Computed values

We ran PBE0 on Si-site Pb (site 2 of 2) in MgBeSi₂P₄ (I4̄) (substituted fraction x = 1/10) and found that its calculated widest gap near the Fermi level is 2.583 eV and its calculated gap between filled and empty levels is 2.583 eV. We ran GGA-PBEsol on ZnInF5 (C2/c) and found that its calculated widest gap near the Fermi level is 3.014 eV and its calculated gap between filled and empty levels is 3.014 eV. When In₆P₂As₃Sb (C2) is calculated with HSE, the calculated widest gap near the Fermi level is 0.557 eV and the calculated gap between filled and empty levels is 0.557 eV. We ran LDA on C-site Sb in copper(I) tetracyanoborate (P4̄3m) (substituted fraction x = 1/16) and found that its calculated widest gap near the Fermi level is 1.169 eV and its calculated gap between filled and empty levels is 0.000 eV. When Rb₂CaMgSb₂ (P4̄m2) is calculated with GW (G0W0@HSE06), the calculated widest gap near the Fermi level is 2.066 eV and the calculated gap between filled and empty levels is 2.066 eV. When Cl substituting for O (site 2 of 3) in Cs2LiMnO4 (Cmc21) (1 in 16) is calculated with HSE03, the calculated widest gap near the Fermi level is 3.193 eV, the calculated gap between filled and empty levels is 3.193 eV, the net spin moment of the cell is 9 μB and the largest spin moment on one atom is 2.405 μB. We ran vdW-DF2 on Ra-site La in RaSrHfSnO₆ (F4̄3m) (substituted fraction x = 1/4) and found that its calculated widest gap near the Fermi level is 2.956 eV and its calculated gap between filled and empty levels is 0.000 eV. We ran B1WC on Se substituting for Cd in Cu2CdGeTe4 (I-42m) (1 in 4) and found that its calculated widest gap near the Fermi level is 0.864 eV and its calculated gap between filled and empty levels is 0.864 eV. We ran HSE on V substituting for Se in CaSeO4 (Cmce) (1 in 4) and found that its calculated widest gap near the Fermi level is 3.545 eV, its calculated gap between filled and empty levels is 2.100 eV, its net spin moment of the cell is 1 μB and its largest spin moment on one atom is 0.761 μB. We ran HSE on MgGa₂GeN₄ (I4̄2m) and found that its calculated widest gap near the Fermi level is 3.470 eV and its calculated gap between filled and empty levels is 3.470 eV. We ran HISS on Ge substituting for P (site 2 of 4) in a sheet of SiP2 (1 in 32) (remark: doubtful) and found that its calculated widest gap near the Fermi level is 1.334 eV. We ran r2SCAN+rVV10 on a neutral Te vacancy defect (site 5 of 9) in Zn₁₀STe₉ (P1) (40-atom supercell) and found that its calculated widest gap near the Fermi level is 1.160 eV and its calculated gap between filled and empty levels is 1.160 eV. When Te-site Se in a sheet of ZrTeHI (substituted fraction x = 1/9) is calculated with HSEsol, the calculated widest gap near the Fermi level is 2.309 eV and the calculated gap between filled and empty levels is 2.309 eV. We ran vdW-DF-cx on a neutral P vacancy (6-fold site) in Cs3RbAu2P2 (Pm) (32-atom cell) (remark: doubtful: the moment doesn't fit the electron count, so bands are partly filled on this k-mesh) and found that its calculated widest gap near the Fermi level is 0.707 eV and its calculated gap between filled and empty levels is 0.000 eV. We ran LDA on a neutral Na vacancy defect in sodium hydroselenide (Ama2) (24-atom supercell) and found that its calculated widest gap near the Fermi level is 2.297 eV and its calculated gap between filled and empty levels is 0.000 eV. We ran r²SCAN on O-site S (1-fold site) in rubidium indium molybdate (P3̄m1) (substituted fraction x = 1/24) and found that its calculated widest gap near the Fermi level is 3.515 eV and its calculated gap between filled and empty levels is 3.515 eV. When C-site Zn in CN (Pnnm) (substituted fraction x = 1/16) is calculated with DD-RSH-CAM, the calculated widest gap near the Fermi level is 3.446 eV and the calculated gap between filled and empty levels is 3.446 eV. When Si-site Ge in SnSiO₄ (Cmmm) (substituted fraction x = 1/4) is calculated with DD-r2SCANH, the calculated widest gap near the Fermi level is 5.233 eV and the calculated gap between filled and empty levels is 5.233 eV. When N-site C (1-fold site) in lithium azide (R3̄m) (substituted fraction x = 1/24) is calculated with HSE, the calculated widest gap near the Fermi level is 3.175 eV, the calculated gap between filled and empty levels is 0.000 eV, the net spin moment of the cell is 1 μB and the largest spin moment on one atom is 0.428 μB. When Ga substituting for Zn (site 3 of 4) in Cd3Zn4SSe6 (Cm) (1 in 12) is calculated with HSE, the calculated widest gap near the Fermi level is 1.613 eV and the calculated gap between filled and empty levels is 0.000 eV. When S substituting for Br in Rb2SeBr4 (I4/mmm) (1 in 16) is calculated with HSE, the calculated widest gap near the Fermi level is 1.447 eV, the calculated gap between filled and empty levels is 1.447 eV, the net spin moment of the cell is 1 μB and the largest spin moment on one atom is 0.289 μB. We ran HSE on a neutral Cd vacancy (next to 4 S) in Cd5S4Se (I-4) (30-atom cell) and found that its calculated widest gap near the Fermi level is 1.770 eV, its calculated gap between filled and empty levels is 0.000 eV and its largest spin moment on one atom is 0.221 μB. We ran optB88-vdW on a neutral native Se interstitial in Pb₄SSe₃ (Pmm2) (32-atom supercell) and found that its calculated widest gap near the Fermi level is 0.377 eV and its calculated gap between filled and empty levels is 0.377 eV. We ran mBEEF on Sb-site Bi in SbSe₂ (C2/m) (substituted fraction x = 1/12) and found that its calculated widest gap near the Fermi level is 1.017 eV and its calculated gap between filled and empty levels is 1.017 eV. We ran PBE0 on Ga-site Ti (site 1 of 2) in SrGa₄O₇ (C2/c) (substituted fraction x = 1/8) and found that its calculated widest gap near the Fermi level is 3.283 eV, its calculated gap between filled and empty levels is 2.190 eV, its net spin moment of the cell is 1 μB and its largest spin moment on one atom is 0.695 μB. We ran r²SCAN on S substituting for O (site 3 of 5) in BaTiO3 (C2221) (1 in 18) and found that its calculated widest gap near the Fermi level is 1.497 eV and its calculated gap between filled and empty levels is 1.497 eV. When BaTiO3 (perovskite) is measured, the band gap is 3.2 eV (approximate, undoped). We ran HSE on SnGe₁₁ (P4̄m2) and found that its calculated widest gap near the Fermi level is 0.460 eV and its calculated gap between filled and empty levels is 0.460 eV. When sodium aluminum iodide (I4̄) is calculated with B1WC, the calculated widest gap near the Fermi level is 4.871 eV and the calculated gap between filled and empty levels is 4.871 eV. We ran LDA on Si-site Bi in pyrite-type SiN₂ (substituted fraction x = 1/16) (remark: doubtful: the moment doesn't fit the electron count, so bands are partly filled on this k-mesh) and found that its calculated widest gap near the Fermi level is 2.027 eV and its calculated gap between filled and empty levels is 0.000 eV. We ran HSE on a neutral native Sn interstitial in Pb₃SnS₄ (Pm) (32-atom supercell) and found that its calculated widest gap near the Fermi level is 0.525 eV and its calculated gap between filled and empty levels is 0.000 eV. When S-site P (site 5 of 6) in HgZn₅S₆ (P3m1) (substituted fraction x = 1/24) is calculated with HSE, the calculated widest gap near the Fermi level is 1.774 eV and the calculated gap between filled and empty levels is 0.000 eV. We ran HSE on Mo substituting for Nb (site 2 of 2) in BiNbO4 (P-1) (1 in 4) and found that its calculated widest gap near the Fermi level is 2.616 eV and its calculated gap between filled and empty levels is 0.000 eV. Measurements on undoped BiNbO4 (P-1) find a band gap of 3.36 eV (powder, diffuse reflectance).